1. hexagonal LiRh (space group P-6m2): HISS theoretical energy gap 0.00 eV [expt.: band gap 0 eV (a metal, no gap)]
2. rhombohedral Mg2In2O5 (space group R3m), +3% uniaxial strain along [0001], other dimensions held: r2SCAN meta-GGA theoretical energy gap 1.97 eV
3. monoclinic SrSnS2 (space group Cm): HSE06 hybrid DFT theoretical energy gap 0.86 eV
4. tetragonal NaTbO2 (space group I4_1/amd): LDA (VWN) theoretical energy gap 0.00 eV
5. orthorhombic Mo3Cu (space group Cmmm), on the lattice of V3Cu: mBEEF theoretical energy gap 0.00 eV
6. Fe2CoMn2Ni (space group P4mm): HSE06 hybrid DFT (remark: doubtful: it relaxed to a cell whose proportions differ from the given one's by over 8%) theoretical energy gap 0.00 eV
7. tetragonal Al4PAs3 (space group P-4m2): revM06 theoretical energy gap 3.22 eV
8. orthorhombic NbZr2TiN4 (space group Pmm2): DFT (PBEsol) theoretical energy gap 0.00 eV